Simulation summary

HSE06 run on wurtzite zinc selenide in P6₃mc, No. 186, -4.5% biaxial strain in the (10-10) plane finished: calculated smallest direct gap = 2.536 eV [measured: unstrained ZnSe (wurtzite, P63mc): band gap 2.8 eV (0 K, direct)]
HSE06 run on LiInSSe in I212121, +1.5% uniaxial strain along [100] finished: calculated smallest direct gap = 2.895 eV
DD-RSH-CAM run on wurtzite CdSe in P63mc, -0.5% biaxial strain in the (11-20) plane finished: calculated smallest direct gap = 1.718 eV [measured: unstrained CdSe (P63mc): band gap 1.7 eV (bulk)]
N12-SX run on GaAs (gallium arsenide) finished: calculated smallest direct gap = 1.385 eV [measured: band gap 1.42 eV (cubic, direct)]
HSE06 run on CdTlP3O6 in R3 finished: calculated smallest direct gap = 4.706 eV
HSE06+D3(BJ) run on La2AlSbTe6 in Cm finished: calculated smallest direct gap = 1.178 eV, hole mass (harmonic mean over directions) = 0.418 m_e
HSE06 run on ScNbO₄ (scandium niobate) in Cmc2₁, No. 36, +2.4% biaxial strain in the (001) plane, other dimensions held finished: calculated smallest direct gap = 4.451 eV, energy relative to the unstrained cell = 13.99 meV/atom, mean in-plane stress, positive in tension = 7.030 GPa [measured: ScNbO4 (P2/c): optical gap 4.8 eV (from a fit with excitons, not a Tauc plot, at room temperature, by diffuse reflectance, on a powder)]
HSE06 run on InAl2P2As in P3m1, +4.5% biaxial strain in the (10-10) plane finished: calculated smallest direct gap = 1.053 eV
HSE06 run on CsNaOsO₄ in I-4, No. 82 finished: calculated smallest direct gap = 2.596 eV
HSE06 run on SrCaS2 in P4/mmm, -1.5% biaxial strain in the (001) plane finished: calculated smallest direct gap = 3.345 eV
HSE06 run on NaInPbO₄ in I-4, No. 82 finished: calculated smallest direct gap = 2.525 eV
GW (G0W0 from PBEsol) run on Ca₆S₅Se in C2/m, No. 12 finished: calculated smallest direct gap = 4.578 eV